According to r²SCAN+rVV10, Ca2CrReO6 (calcium chromium rhenium oxide) [R-3, no. 148] has a cell volume per atom of 11.1 A^3/atom.
At the HSE level, Li2BeN4H8 [C2, no. 5] shows a calculated band-gap energy of 4.47 eV.
According to r²SCAN, AuO (gold oxide) [P2_1/c, no. 14] has a shear elastic modulus of 28 GPa and a tensile modulus of 76 GPa.
At the r²SCAN level, CsAuCl2 [I4/mcm] shows a cell volume per atom of 34.6 A^3/atom.
At the r²SCAN level, KCoFeS2 [I-4m2] shows a magnetization M of 1.20 Bohr magnetons per atom.
According to r²SCAN, the Dy-Mg compound DyMg [Pm-3m, no. 221] has a cell volume per atom of 27.2 A^3/atom. In the lab, it shows a volume of 27.13 Å³/atom (diffraction).
At the r²SCAN level, MnWN2 (manganese tungsten nitride) [Pbcm, no. 57] shows a cell volume per atom of 10.2 A^3/atom.
At the HSE level, cubic RbGeBr3 shows a calculated band-gap energy of 0.87 eV. In the lab, RbGeBr3 (perovskite) shows a band gap of 2.74 eV.